First-principles data

Crystal  Space group  System  Functional  Remark  Result  experimental value
BaAuGaGe₂  I-4m2  -  rev-vdW-DF2  doubtful: it includes the strain energy of another functional's geometry  enthalpy of formation -0.5 eV atom⁻¹  -
ordered W₀.₅Mo₀.₅S₂  Cm  -  r2SCAN50  -  calculated band gap 3.3 eV  W0.5Mo0.5S2 (alloy, P63/mmc): band gap 1.4 eV (photoluminescence at ambient conditions)
AlZr₂Sn  I4/mmm  -  r2SCAN-L  -  electronic density of states near the Fermi level (within about 0.2 eV) 0.571 states/eV per atom; avg. Fermi velocity vF 5.749 10⁵ m/s  -
Cu₃CdZn₂Te₆  P3m1  -  r2SCAN+D4  -  electronic density of states near the Fermi level (within about 0.4 eV) 0.482 states/eV per atom  -
LaRu₂GeP  I4mm  on the lattice of SrRu2GeP  r2SCAN  -  average distance from each atom to its closest neighbor 2.538 angstrom; mean bond length between the La site and its 22 nearest neighbours 3.534 angstrom  -
IrAgIn₂  Pmmm  on the lattice of IrRhIn2  r2SCAN  -  electronic density of states near the Fermi level (within about 0.2 eV) 0.307 states/eV per atom; avg. Fermi velocity vF 7.792 10⁵ m/s; direction-averaged ωp 6.000 eV; mean ρ0 × λ over crystal directions 12.94 10⁻¹⁶ Ω m²  -
CoCu₅  Cmmm  -  r2SCAN  -  average volume per atom 12 A^3/atom  -
ordered Sn₀.₅Ge₂.₅C  R3m  -  r2SCAN  -  electronic density of states near the Fermi level (within about 0.2 eV) 0.066 states/eV per atom  -
V3N2  R-3c  -  rSCAN  -  average volume per atom 10 A^3/atom  -
CaMg₂P₂  P-3m1  -  LDA  -  bulk modulus B0 65 GPa  -
CoAlSi  P2₁/m  -  r2SCAN  -  lowest zone-center optical phonon frequency (negative if imaginary) 193.6 cm⁻¹  -
HfTiSe₂Te₂  P2/m  +2% uniaxial strain along [010]  rVV10  -  lowest zone-center optical phonon frequency (negative if imaginary) -78.41 cm⁻¹  -